* C15 yttrium dialuminide: r2SCAN (remark: doubtful) density of states within about 0.4 eV of the Fermi level 0.452 states/eV per atom
* rutile VO2 (P42/mnm), neutral O vacancy, 24-atom cell: PBEsol density of states within about 0.4 eV of the Fermi level 0.567 states/eV per atom, spin polarisation near the Fermi level 48.15 %, net spin moment of the cell 7.953 μB, largest spin moment on one atom 1.008 μB
* C49 HfSi2 (Cmcm), Ge substituting for Si (next to 4 Hf and 4 Si), 5% Ge: PBE+rVV10L density of states within about 0.4 eV of the Fermi level 0.254 states/eV per atom
* NbSSe (P-6m2), Bi dopant on a Se site (Bi_Se), 1/8 substitution: GFN1-xTB (tight binding) (remark: doubtful: the cells may differ in a second way, such as a distortion that only some of them made, so their differences needn't come from the stated change) density of states within about 0.4 eV of the Fermi level 0.742 states/eV per atom
* CsCl-type MgAu: PW91 (remark: doubtful) density of states within about 0.4 eV of the Fermi level 0.314 states/eV per atom
* NaTlIn2C2 (P-6m2), Cd dopant on a Tl site (Cd_Tl), 1/4 substitution: r2SCAN density of states within about 0.4 eV of the Fermi level 0.272 states/eV per atom
* Nb6CdIn (Pm-3): TPSS density of states within about 0.4 eV of the Fermi level 1.349 states/eV per atom
* HfZrH4 (C2/m), F dopant on a H site (F_H) (6-fold site), 25% F-doped: r2SCAN (remark: doubtful: the average over energy may be far from the value at the Fermi level itself, and can even change the other way) density of states within about 0.4 eV of the Fermi level 0.212 states/eV per atom
* TiSSe, two-dimensional structure: PBEsol density of states within about 0.4 eV of the Fermi level 0.262 states/eV per atom
* LaScH4 (R-3m), neutral La vacancy, 24-atom cell: WC density of states within about 0.4 eV of the Fermi level 0.311 states/eV per atom
* WMoSi4 (P4/mmm), neutral missing Mo atom (V_Mo), periodic cell with 24 atoms: PBE density of states within about 0.4 eV of the Fermi level 0.187 states/eV per atom
* palladium: PW91 (remark: doubtful) density of states within about 0.4 eV of the Fermi level 1.572 states/eV per atom
* NbSiC2 (P3m1): r2SCAN density of states within about 0.4 eV of the Fermi level 0.310 states/eV per atom
* Hf2Ge (I4/mcm): TPSS density of states within about 0.4 eV of the Fermi level 0.394 states/eV per atom
* Hf2Zr2WC5 (R-3m), N substituting for C (next to 6 Zr), 20% N: r2SCAN density of states within about 0.4 eV of the Fermi level 0.246 states/eV per atom
* Ti3MoN2 (C2): rSCAN density of states within about 0.4 eV of the Fermi level 0.674 states/eV per atom
* cobalt monoaluminide(10-10) slab (P6_3/mmc), 4.6 Å thin film: PBE (remark: doubtful: the cells may differ in a second way, such as a distortion that only some of them made, so their differences needn't come from the stated change) density of states within about 0.4 eV of the Fermi level 0.936 states/eV per atom, spin polarisation near the Fermi level -22.23 %, largest spin moment on one atom 0.580 μB
* SnGeSb4Te8 (P-1), neutral Sb vacancy (site 1 of 2), 28-atom cell: PBE density of states within about 0.4 eV of the Fermi level 0.454 states/eV per atom
* SnSi7 (Pm): GFN1-xTB (tight binding) density of states within about 0.4 eV of the Fermi level 0.090 states/eV per atom
* MgHfB4 (Pmmm), neutral Mg-on-Hf antisite, 24-atom cell: PBE density of states within about 0.4 eV of the Fermi level 0.178 states/eV per atom
* CoNiSi4 (C2/m): PBEsol density of states within about 0.4 eV of the Fermi level 0.182 states/eV per atom
* NbWMo2S8 (Pmm2): r2SCAN+rVV10 density of states within about 0.4 eV of the Fermi level 0.280 states/eV per atom
* MgSnBi2 (R3m), neutral Bi vacancy (next to 3 Mg and 1 Sn), 28-atom cell: PBE density of states within about 0.4 eV of the Fermi level 0.260 states/eV per atom
* Al4HfZrC5 (R3m), neutral missing C atom (V_C) (site 1 of 5), periodic cell with 33 atoms: PBE density of states within about 0.4 eV of the Fermi level 0.150 states/eV per atom
* W3AlC2 (P6_3/mmc), Cr dopant on a W site (Cr_W) (3-fold site), 16.7% Cr-doped: r2SCAN density of states within about 0.4 eV of the Fermi level 0.650 states/eV per atom
* HfZr3N4 (Pm-3m), Ta dopant on a Hf site (Ta_Hf), 1/4 substitution: rev-vdW-DF2 density of states within about 0.4 eV of the Fermi level 0.303 states/eV per atom
* Ti2Ag (I4/mmm): r2SCAN density of states within about 0.4 eV of the Fermi level 0.681 states/eV per atom
* Ta2Nb4CN2 (C2): PBEsol density of states within about 0.4 eV of the Fermi level 0.361 states/eV per atom
* Rb2SbCl6 (Fm-3m): PBEsol (remark: doubtful) density of states within about 0.4 eV of the Fermi level 0.247 states/eV per atom
* YCu (Pm-3m): rVV10 density of states within about 0.4 eV of the Fermi level 0.758 states/eV per atom, shear modulus (Hill average) 34.52 GPa, Young's modulus (Hill average) 89.48 GPa, elastic constant C11 116.7 GPa, elastic constant C12 51.26 GPa, elastic constant C44 35.80 GPa; vs experiment: C11 = 116 GPa, C12 = 48.4 GPa (300 K, experiment quoted from Morris et al. 2004), C44 = 32.3 GPa (300 K, experiment quoted from Morris et al. 2004)
* NiCu2Au (P2/m), Li substituting for Au, 12.5% Li: PBE density of states within about 0.4 eV of the Fermi level 0.585 states/eV per atom
* Hf3Zr3Al2N2 (Amm2): PBE density of states within about 0.4 eV of the Fermi level 0.539 states/eV per atom